{"formula": "GeSc2Te4", "sg": "R3m", "xc": "rVV10", "volume [Å³ per atom]": 30.2}
{"formula": "Ag2Cl6LiSc", "sg": "Fm-3m, #225", "case": "pressure: 6 GPa", "xc": "r²SCAN", "volume [Å³ per atom]": 20.3}
{"formula": "MgZnO2", "sg": "C2/m", "case": "+3% uniaxial strain along [010]", "xc": "GGA-PBEsol", "volume [Å³ per atom]": 9.7}
{"formula": "NbO5V", "sg": "Cm, #8", "case": "(001)-plane biaxial strain: -1.6%", "xc": "GGA-PBEsol", "volume [Å³ per atom]": 12.7}
{"formula": "HfNb2Si4Zr", "sg": "Pmmm, #47", "xc": "PET-MAD-S 1.6 (machine-learned potential)", "volume [Å³ per atom]": 16.9}
{"formula": "MoS4W", "sg": "P-6m2, #187", "xc": "rVV10", "volume [Å³ per atom]": 18.6}
{"formula": "TiNbGe2Si2", "sg": "C2", "case": "+0.8% biaxial strain in the (100) plane", "xc": "PET-MAD-S 1.6 (machine-learned potential)", "volume [Å³ per atom]": 15.3}
{"formula": "Au4MnO4", "sg": "I-42m", "xc": "MACE-MPA-0 (machine-learned potential)", "volume [Å³ per atom]": 15.5}
{"formula": "Pb4S2SeTe", "sg": "P3m1, #156", "xc": "PET-OMat-S (machine-learned potential)", "volume [Å³ per atom]": 37.6}
{"formula": "CaS6Sb2Ti", "sg": "R3, #146", "xc": "SevenNet-l3i5 (machine-learned potential)", "volume [Å³ per atom]": 24.7}
{"formula": "HfO4Zr", "sg": "Pc, #7", "case": "(001)-plane biaxial strain: -0.8%", "xc": "r²SCAN", "volume [Å³ per atom]": 11.1}
{"formula": "Hf2N6TaZr3", "sg": "P3m1, #156", "case": "(0001)-plane biaxial strain: -1.5%", "xc": "SevenNet-l3i5 (machine-learned potential)", "volume [Å³ per atom]": 11.5}
{"formula": "Sr2InPO6", "sg": "Fm-3m", "xc": "SevenNet-0 (machine-learned potential)", "volume [Å³ per atom]": 11.9}
{"formula": "ScTaO4", "sg": "Cmc21", "case": "+1.2% uniaxial strain along [100]", "xc": "MACE-MPA-0+D3(BJ) (machine-learned potential)", "volume [Å³ per atom]": 12.8}
{"formula": "LaRbS6Sn2", "sg": "P4/mmm, #123", "xc": "PET-OMat-S (machine-learned potential)", "volume [Å³ per atom]": 25.7}
{"formula": "AlSb", "sg": "Cmcm, #63", "expt.": "AlSb (F-43m): volume = 28.86 Å³/atom (diffraction)", "xc": "GGA-PBE", "volume [Å³ per atom]": 24.6}
{"formula": "K2LiSb", "sg": "Cmcm, #63", "xc": "GGA-PBE", "volume [Å³ per atom]": 36.1}
{"formula": "AuLaO2", "sg": "R-3m, #166", "case": "pressure: 10 GPa", "xc": "GGA-PBEsol", "volume [Å³ per atom]": 17.5}
{"formula": "CInZr2 MAX phase", "case": "(0001)-plane biaxial strain: -1%", "xc": "PET-MAD-S 1.6 (machine-learned potential)", "volume [Å³ per atom]": 18.2}
{"formula": "GeSi3C3Sn", "sg": "P3m1", "case": "at 6 GPa", "xc": "GGA-PBEsol", "volume [Å³ per atom]": 13.5}
{"formula": "As3GaSb2", "sg": "I-4m2, #119", "xc": "LDA", "volume [Å³ per atom]": 27.2}
{"formula": "GeO6Sc2Zn", "sg": "P-6m2, #187", "xc": "rigid-ion Morse (force field)", "volume [Å³ per atom]": 11.5}
{"formula": "BaCaO4Ru", "sg": "I4mm, #107", "case": "(001)-plane biaxial strain: -2%", "xc": "CHGNet 0.3.0 (machine-learned potential)", "volume [Å³ per atom]": 14.3}
{"formula": "B8FeV11", "sg": "P2/m, #10", "xc": "GGA-PBE", "volume [Å³ per atom]": 9.8}